- anatase TiO2 (I41/amd): LDA (VWN) theoretical smallest direct gap 2.368 eV; vs expt.: smallest direct gap = 3.98 eV (anatase, experiment quoted from earlier work)
- MgPtPdSi (F-43m): DFT-r2SCAN theoretical electronic band gap 0.00 eV
- TaSi3CGe3 (R3m): DFT-PBEsol theoretical electronic band gap 0.00 eV
- TiIrRhIn (I-4m2), +1% biaxial strain in (001), no Poisson relaxation: DFT-PBEsol density of states within about 0.2 eV of the Fermi energy 0.307 states/eV per atom, average electron speed at the Fermi level 6.107 10⁵ m/s, strain-induced change in total energy 4.238 meV/atom, average in-plane normal stress (+ tensile, − compressive) 4.388 GPa